Calculated properties

Q: What does r²SCAN, on the structure from r²SCAN give for monoclinic Rb₂Ti₆O₁₃ in C2/m?
A: The ε∞ (r2SCAN) is 3.71.

Task: estimate the DFT-HSE06 result for tetragonal CaZnO₂ in P4/mmm.
Answer: cell volume per atom 12.4 Å^3/atom

Task: estimate the DFT-r2SCAN result for monoclinic Th₂Si(P₂O₇)₃ in P2₁/m (remark: without LO-TO splitting).
Answer: highest-frequency Γ mode without LO–TO splitting 1283 cm^-1

Q: What does DFT-r2SCAN give for rhombohedral ordered Cs₀.₅Li₀.₅Pb in R3̄m?
A: The cell volume per atom is 37.4 Å^3/atom.

Q: What does r²SCAN+rVV10 give for orthorhombic K₅NaO₂Cl₂ in Amm2?
A: The maximum thickness-mode coupling k_t² for longitudinal bulk acoustic waves is 2.0 %, the d33,max is 13.6 pC/N, the maximum longitudinal piezoelectric stress coefficient is 0.31 C m⁻², the largest transverse piezoelectric stress coefficient e31,f of a film clamped in plane is 0.40 C m⁻², the largest g33 over all crystal orientations is 128.4 mV m/N and the largest ratio of the squared effective piezoelectric coefficient e31,f to the absolute permittivity is 1.6 GPa.

Q: What does DFT-r2SCAN give for orthorhombic Rb₂Po₂O₅ in Ima2?
A: The E_f is -1.28 eV per atom.

Q: What does r²SCAN+rVV10 give for orthorhombic LiCa₂AlC₂ in Ibam?
A: The cell volume per atom is 13.7 Å^3/atom.

Task: estimate the DFT-r2SCAN result for SrCdAsH in P3m1.
Answer: static dielectric constant ε0 17.7

Task: estimate the DFT-HSE06 result for rhombohedral Lu₂SiCl₂ in R3̄m.
Answer: calculated band gap 0.24 eV

Task: estimate the r²SCAN+rVV10 result for trigonal Pb₃HfSiS₇ in P3̄.
Answer: E_f -0.92 eV per atom

Q: What does DFT-r2SCAN give for shannonite (Pb₂O(CO₃))?
A: The cell volume per atom is 16.1 Å^3/atom.
As measured, it has a volume of 15.43 Å³/atom (diffraction).

Task: estimate the DFT-r2SCAN result for tetragonal RePt in P4/mmm.
Answer: ρ_calc 21.40 g cm⁻³, E_coh 6.58 eV per atom and density of states at the Fermi level 0.987 per eV per atom

Q: What does r²SCAN+rVV10 give for TlInPo in P-3m1?
A: The ρ_calc is 8.66 g cm⁻³, the E_coh is 2.67 eV per atom and the density of states at the Fermi level is 0.223 per eV per atom.

Task: estimate the r²SCAN+rVV10 result for trigonal AlSnO₃ in P3̄1m.
Answer: ρ_calc 4.70 g cm⁻³, decomposition energy ΔEd (compound minus competing phases) 145 meV/atom and E_coh 5.57 eV per atom

Task: estimate the r²SCAN+rVV10 result for trigonal Ba₂H₃Cl in P3̄m1.
Answer: cell volume per atom 20.2 Å^3/atom

Task: estimate the r²SCAN+rVV10 result for rhombohedral Mo₃Tc₂ in R3̄m.
Answer: cell volume per atom 15.0 Å^3/atom